[GFN1-xTB (tight binding)] B2NP (P3m1): bulk modulus B0 = 218 GPa
[MACE-MPA-0 (machine-learned potential)] ScCuTe2 (P-421m): bulk modulus B0 = 46 GPa
[PET-OMat-S (machine-learned potential)] NaLi2Lu3S6 (C2/m): bulk modulus B0 = 52 GPa
[PBEsol] Na3VO4 (P-43m): bulk modulus B0 = 52 GPa
[PBEsol] Hf2CrN (P63/mmc) (remark: not the ground state): bulk modulus B0 = 157 GPa
[HSE06] CsSnH2Br (Cm): bulk modulus B0 = 9 GPa
[PET-OMat-S (machine-learned potential)] Co4HfV3 (Im-3m): bulk modulus B0 = 177 GPa
[PET-MAD-S 1.6+D3(BJ) (machine-learned potential)] Al7P2Sb5 (R3m): bulk modulus B0 = 59 GPa
[HSE12s] LaAg2GaS4 (I-4): bulk modulus B0 = 52 GPa
[AFQMC] Na4HF3 (Pm-3m): bulk modulus B0 = 43 GPa
[MACE-MPA-0 (machine-learned potential)] MgGa2O4 (Cmcm): bulk modulus B0 = 174 GPa [experimental value: MgGa2O4 (spinel, Fd-3m): bulk modulus 192 GPa (single crystal, 298 K, calculated from measured stiffnesses)]
[r2SCAN] ordered Mg0.5Cd0.5S0.25Se0.5Te0.25 (Amm2): bulk modulus B0 = 48 GPa
[MACE-MPA-0 (machine-learned potential)] RuCuAl2 (P63mc): bulk modulus B0 = 127 GPa
[PBEsol] SrZnC2N4 (Cmcm): bulk modulus B0 = 72 GPa
[PBEsol] BeCdZn2S4 (I-42m): bulk modulus B0 = 78 GPa
[PBEsol] NbTa2W3 (P4/mmm): bulk modulus B0 = 259 GPa
[LDA] zincblende CuI, at 2 GPa: bulk modulus B0 = 66 GPa [experimental value: CuI (F-43m): bulk modulus 36.6 GPa (powder, high-pressure neutron diffraction)]
[BEEF-vdW] Zr3GeO8 (Pmmm): bulk modulus B0 = 187 GPa
[PET-OMat-S (machine-learned potential)] FeNi2Ag (R-3m): bulk modulus B0 = 146 GPa
[PET-OMat-S (machine-learned potential)] Ca3ZnAl3Ge2 (P-62m): bulk modulus B0 = 54 GPa
[PET-MAD-S 1.6 (machine-learned potential)] In3BP4 (R3m): bulk modulus B0 = 76 GPa
[PBEsol] VTa2Nb2 (C2/m): bulk modulus B0 = 193 GPa
[HSE06] CoAuSn4 (P4/mmm): bulk modulus B0 = 86 GPa
[PBEsol] SrCa2LaIr (P4/mmm): bulk modulus B0 = 37 GPa